First-principles data

HfTiRhCu3 [P4mm] by SevenNet-l3i5 (machine-learned potential) → volume per atom 14.6 Å³/atom
ZnCoO2 [Pmmm] by r²SCAN → total magnetic moment per atom 0.00 μB per atom
Co7Sn [Fm-3m], +0.8% uniaxial strain along [110] by PBEsol+DMFT → highest long-lived on-site d-electron moment in the paramagnetic (PM) phase 0.913 μB, largest instantaneous d-shell magnetic moment 1.694 μB, quasiparticle mass renormalization 2.122
SrPbMo2O8 [I-4], on the lattice of CaPbMo2O8 by HSE06 → calculated VBM–CBM gap 4.03 eV
Ta5Fe [P4/mmm] by LDA → electronic density of states near the Fermi level (within about 0.2 eV) 0.861 states/eV per atom, spin polarisation near the Fermi level 4.03 %, largest local magnetic moment (spin contribution) 0.597 μB
TiWCSi [R3m] by LAK → electronic density of states near the Fermi level (within about 0.2 eV) 0.695 states/eV per atom, ⟨v_F⟩ 3.927 10⁵ m/s
PdSi [F-43m] by HSE06 → calculated VBM–CBM gap 0.00 eV [experimental value: PdSi (B31, Pnma): band gap = 0 eV (a metal, no gap)]
Ti6In6P2N [C2/m] by r²SCAN → electronic density of states near the Fermi level (within about 0.4 eV) 0.563 states/eV per atom
CsCrTe2 [R3m], +0.5% biaxial strain in the (0001) plane by HSE06 → calculated VBM–CBM gap 1.01 eV
ZrNiSi2 [Cmcm] by HSE06 → E_form -0.82 eV per atom
Au3Cu [Pm-3m], -1% biaxial strain in the (110) plane by PET-OMat-S (machine-learned potential) → volume per atom 16.4 Å³/atom [experimental value: unstrained Au3Cu (Pm-3m): volume = 17.07 Å³/atom (diffraction)]
Fe6Si3N2 [R-3m], at 6 GPa by CHGNet 0.3.0 (machine-learned potential) → volume per atom 11.4 Å³/atom